First-principles data

| Crystal | Symmetry | expt. | Theory | Remark | Result |
|---|---|---|---|---|---|
| RaOs2O6 | P41212 | - | r2SCAN | - | E_form -1.65 eV/atom |
| Ba2YBiO6 | C2/m | Ba2YBiO6 (Fm-3m): volume = 15.73 Å³/atom (diffraction) | r2SCAN | - | mean atomic volume 15.9 Å3/atom |
| Fe3ZnN | R-3m | Fe3ZnN (Pm-3m): saturation moment per atom = 0.9576 μB (5 K, magnetometry) | r2SCAN | the magnetic order is undecided | max. atomic moment 2.38 μB; volume magnetization μ0M 0.00 T; absolute spin polarisation at the Fermi level 0.0 %; E(lowest non-FM order) − E(FM) -3.3 meV per magnetic atom |
| Li2As | Fm-3m | - | r2SCAN | - | mean atomic volume 18.3 Å3/atom |
| Li2Hf3O7 | P63 | - | HSE06 | - | theoretical minimum direct band gap 6.35 eV; theoretical Eg (with SOC) 6.35 eV; ρ 8.21 g cm⁻³; energy relative to competing phases 9 meV/atom |
| Mg2Fe2O5 | Cmcm | - | r²SCAN+U | - | theoretical minimum direct band gap 2.06 eV |
| Hf3TiNi2 | Fd-3m | - | r2SCAN | - | ρ 11.43 g cm⁻³; energy relative to competing phases 44 meV/atom; atomisation energy per atom 5.81 eV/atom; density of states at the Fermi level 0.80 per eV per atom |
| monoclinic CuF2 | P21/c | ordered moment = 0.75 μB (for Cu, at 1.9 K, by neutron diffraction, on a powder) | r²SCAN+rVV10 | - | max. atomic moment 0.74 μB; volume magnetization μ0M 0.00 T; E(lowest non-FM order) − E(FM) -25 meV per magnetic atom |